Calculated properties

Within MACE-MPA-0 (machine-learned potential), trigonal Ag2HgO4Ti in P-3m1 (remark: without LO-TO splitting) is found to have a highest phonon wavenumber at q = 0 (without LO–TO splitting) of 530 cm^-1. Within PET-MAD-S 1.6 (machine-learned potential), D022 tantalum trialuminide (remark: without LO-TO splitting) is found to have a highest phonon wavenumber at q = 0 (without LO–TO splitting) of 357 cm^-1. cubic HfIn in Pm-3m was studied in DFT (PBEsol) (remark: without LO-TO splitting), where its highest phonon wavenumber at q = 0 (without LO–TO splitting) equals 148 cm^-1. Within PET-OMAD-S (machine-learned potential), orthorhombic IrO4Rh in Cmmm (remark: without LO-TO splitting) is found to have a highest phonon wavenumber at q = 0 (without LO–TO splitting) of 742 cm^-1. Within SevenNet-0 (machine-learned potential), tetragonal CN2Nb3Ru in I4mm (remark: without LO-TO splitting) is found to have a highest phonon wavenumber at q = 0 (without LO–TO splitting) of 475 cm^-1. trigonal SeTeZn2 in P3m1 was studied in PET-OMat-S+D3(BJ) (machine-learned potential) (remark: without LO-TO splitting), where its highest phonon wavenumber at q = 0 (without LO–TO splitting) equals 213 cm^-1. Within PET-OMat-S (machine-learned potential), SnSi5 in P3m1 (remark: without LO-TO splitting) is found to have a highest phonon wavenumber at q = 0 (without LO–TO splitting) of 477 cm^-1. Within DFT (PBE), zinc blende aluminum monophosphide (+3.38% shear, axes [110] and [001]) (remark: without LO-TO splitting) is found to have a highest phonon wavenumber at q = 0 (without LO–TO splitting) of 437 cm^-1. In experiments on unstrained AlP (zincblende, F-43m), the zone-centre TO phonon is 54.5 meV. Within PET-OMAD-S (machine-learned potential), cubic AuBr6Cs2In in Fm-3m (remark: without LO-TO splitting) is found to have a highest phonon wavenumber at q = 0 (without LO–TO splitting) of 162 cm^-1. rhombohedral CoPtSe2 in R-3m was studied in DFT (PBE) (remark: without LO-TO splitting), where its highest phonon wavenumber at q = 0 (without LO–TO splitting) equals 281 cm^-1. Within DFT (PBEsol), BaS in P63/mmc (remark: without LO-TO splitting) is found to have a highest phonon wavenumber at q = 0 (without LO–TO splitting) of 231 cm^-1. In experiments on BaS (Fm-3m), the highest zone-centre phonon is 150 cm⁻¹ (infrared reflection TO mode). tetragonal C2Cr3Fe3Ga2 in P-4m2 was studied in MACE-MPA-0 (machine-learned potential) (remark: without LO-TO splitting), where its highest phonon wavenumber at q = 0 (without LO–TO splitting) equals 550 cm^-1.